First-principles data

When a neutral Si vacancy (site 2 of 2) in PtPdSi2 [Pmn2_1, orthorhombic] (32-site supercell, all Δμ = 0 relative to the elemental phases) is calculated with GGA-PBEsol (remark: doubtful: it includes the strain energy of another functional's geometry), the defect formation enthalpy ΔHf is 1.52 eV.
When the Hf2Zr2CN3 (11-20) surface [R3m, rhombohedral] (8.1-Å-thick slab) is calculated with r²SCAN (remark: doubtful: it includes the strain energy of another functional's geometry), the specific surface energy is 3.09 J/m2.
We ran PET-OMat-S (machine-learned potential) on MoCoSi [F-43m, cubic] and found that its bulk modulus B is 177 GPa.
We ran HSE06@PBE on the alpha-quartz germanium dioxide (0001) surface [P3_221, trigonal] (9.4-Å-thick slab) and found that its theoretical lowest direct band-gap energy E_dir is 4.925 eV. Experiment gives bulk GeO2 (hexagonal, quartz type, P3121) a band gap of 6.6 eV.
When MgSiO3 (magnesium metasilicate) [C2/m, monoclinic] is calculated with RPBE, the mean atomic volume is 10.7 Å3/atom. When MgSiO3 (Pbca) is measured, the volume is 10.39 Å³/atom (diffraction).
When a neutral Te-on-S antisite (site 2 of 2) in Pb4S2SeTe [R3m] (32-atom cell) is calculated with HSEsol, the theoretical largest spacing between adjacent energy levels near the Fermi level is 0.809 eV and the theoretical E_gap (HOMO-LUMO) is 0.809 eV.
When the (11-20) surface of MoRu [P-6m2] (8.2 Å film) is calculated with GGA-PBEsol, the average nearest-neighbor distance ⟨dNN⟩ is 2.570 Å, the slab thickness between the outermost nuclei is 6.590 Å and the shortest interatomic distance d_min is 2.535 Å.
When the (111) surface of VIr3 [Pm-3m] (6.6 Å film) is calculated with r²SCAN, the DOS near EF (about ±0.2 eV) is 0.934 states/eV per atom.
We ran PET-OMAD-S (machine-learned potential) on a neutral Ti vacancy in TiWBSe [P-6m2] (32-atom cell, from the pure elements) and found that its defect formation enthalpy ΔHf is 4.31 eV.
When InGa2Al2P2As3 [Pm] is calculated with PET-OMAD-S (machine-learned potential), the mean atomic volume is 22.8 Å3/atom.
We ran LDA on the InGa4P3As2 (010) surface [Cm, monoclinic] (7.9-Å-thick slab) and found that its electron affinity is 4.30 eV.
We ran TPSS on ZrCrN2 [P-6m2, hexagonal] and found that its DOS near EF (about ±0.4 eV) is 0.539 states/eV per atom, its spin polarization P close to the Fermi level is 34.50 % and its largest on-site spin moment is 1.789 μ_B.
When a neutral N vacancy (next to 3 Ge) in Ge3Si3N8 [P-6, hexagonal] (28-atom supercell) is calculated with GGA-PBEsol, the mean outward displacement of first-shell atoms from the defect site is -0.115 Å and the largest atomic shift in the host crystal is 0.115 Å.
When the neutral Cu interstitial in Si (silicon) (54-site supercell, all Δμ = 0 relative to the elemental phases) is calculated with MACE-MPA-0 (machine-learned potential), the defect formation enthalpy ΔHf is 1.25 eV.
When a sheet of gamma-GaSe [R3m] (4 layers) is calculated with r²SCAN (remark: doubtful), the E_vac − E_VBM is 5.55 eV. As measured, GaSe (phase not stated) has an ionisation energy of 5.4 eV.
We ran GGA-PBEsol on TaVO5 [P2_1/m, monoclinic] and found that its mean atomic volume is 12.8 Å3/atom. As measured, TaVO5 (Pnma) has a volume of 16.19 Å³/atom (diffraction).